{"compound": "Eu1 Li1 P1 Se4", "space_group": "Ama2", "method": "r2SCAN meta-GGA", "unit cell dimension a [angstrom]": 9.803, "cell length b [angstrom]": 9.898, "unit-cell edge length c [angstrom]": 7.425, "experiment": "a = 10.559, b = 10.415, c = 6.492 Å (crystal structure refinement, on the paper's own axes)"}
{"compound": "dhcp lanthanum", "space_group": "P6_3/mmc", "method": "SCAN", "La spin moment [Bohr magnetons]": 0.00}
{"compound": "rock-salt thulium monotelluride", "system": "explicit 4f valence electrons", "method": "GGA-PBEsol", "formation energy per atom [eV/atom]": -1.6}
{"compound": "B2 YRh", "space_group": "Pm-3m", "method": "optB86b-vdW", "Rh spin moment [Bohr magnetons]": 0.00}
{"compound": "Pr2Te4O11", "space_group": "C2/c", "method": "vdW-DF2", "atomic volume [Å³/atom]": 17, "experiment": "volume 14.89 Å³/atom (diffraction)"}
{"compound": "Ba3MgTa2O9", "space_group": "P-3m1", "method": "revTPSS", "formation energy per atom [eV/atom]": -3.1}
{"compound": "FePS3", "space_group": "C2/m", "method": "optB88-vdW", "net spin moment [μB/atom]": 0.0}
{"compound": "zircon-type yttrium chromate(V)", "method": "r2SCAN+U", "theoretical min. direct gap [eV]": 0.62}
{"compound": "Bi1 Er1 Pd1", "space_group": "F-43m", "method": "revPBE", "isotropic shear modulus [GPa]": 35.6, "Young's modulus of a randomly oriented polycrystal [GPa]": 92.4, "isotropic transverse contraction ratio": 0.296, "second-order elastic constant C11 [GPa]": 119, "second-order elastic constant C12 [GPa]": 54.1, "second-order elastic constant C13 [GPa]": 54.1, "experiment": "Young's modulus 110 GPa (half-Heusler, polycrystal, spark plasma sintered, PEM)"}
{"compound": "orthorhombic palladium disulfide", "method": "r2SCAN-L", "unit cell dimension a [angstrom]": 5.496, "cell length b [angstrom]": 5.589, "unit-cell edge length c [angstrom]": 7.946, "experiment": "a = 5.46, b = 5.541, c = 7.531 Å (powder, on the paper's own axes)"}
{"compound": "alpha-Zn3P2", "space_group": "P42/nmc", "method": "r2SCAN meta-GGA", "unit cell dimension a [angstrom]": 8.037, "unit-cell edge length c [angstrom]": 11.321, "experiment": "a = 8.11, c = 11.47 Å (Zn3P2 type)"}
{"compound": "tetragonal CsAuBr3 perovskite", "method": "r2SCAN+rVV10", "theoretical min. direct gap [eV]": 0.46, "experiment": "band gap 1.6 eV"}
{"compound": "B2 LuIr", "method": "r2SCAN meta-GGA", "formation energy per atom [eV/atom]": -1.0, "experiment": "formation enthalpy -171 kJ/mol (298 K, high temperature calorimetry)"}
{"compound": "pyrite-type platinum diarsenide", "system": "structure from r2SCAN relaxation", "method": "B3LYP", "theoretical band-gap energy [eV]": 0.8, "experiment": "band gap 0.8 eV (thermal gap)"}
{"compound": "bismuth selenoiodide", "space_group": "Pnma", "method": "HSE06 hybrid DFT", "remark": "it relaxed far from the starting structure", "atomic volume [Å³/atom]": 37, "experiment": "volume 32.34 Å³/atom (293 K, diffraction)"}
{"compound": "FeCr2O4", "space_group": "Fd-3m", "method": "r2SCAN meta-GGA", "unit cell dimension a [angstrom]": 8.352, "experiment": "a = 8.37 Å (H1_1 (spinel type), diffraction)"}
{"compound": "cubic sodium sulfide", "system": "structure from r2SCAN relaxation", "method": "RPA", "crystal cohesive energy [eV/atom]": 2.91, "experiment": "cohesive energy 204.7 kcal/mol (experimental atomization energy per formula unit)"}
{"compound": "antimony sulfobromide", "space_group": "Pnma", "method": "vdW-DF3-opt2", "theoretical band-gap energy [eV]": 1.6, "experiment": "optical gap 2.2 eV (approximate, light absorption)"}
{"compound": "hcp Re", "space_group": "P63/mmc", "method": "rev-vdW-DF2", "incompressibility [GPa]": 377, "experiment": "bulk modulus 372 GPa (hcp)"}
{"compound": "rock-salt YSb", "space_group": "Fm-3m", "method": "GGA-PBEsol", "atomic volume [Å³/atom]": 29, "experiment": "volume 29.28 Å³/atom (diffraction)"}
{"compound": "Cs2 Pd1 Se8", "space_group": "I4_1/acd", "method": "B3LYP", "unit cell dimension a [angstrom]": 15.692, "unit-cell edge length c [angstrom]": 14.012}
{"compound": "manganese aluminate spinel", "method": "PBE0", "unit cell dimension a [angstrom]": 8.192, "experiment": "a = 8.258 Å (galaxite, spinel, 298 K, X-ray diffraction)"}
{"compound": "rutile GeO2", "space_group": "P42/mnm", "method": "PBE+D3", "atomic volume [Å³/atom]": 10, "experiment": "volume 9.26 Å³/atom (diffraction)"}
{"compound": "antifluorite sodium telluride", "method": "r2SCAN+rVV10, corrected for spin-orbit coupling", "theoretical min. direct gap [eV]": 2.41}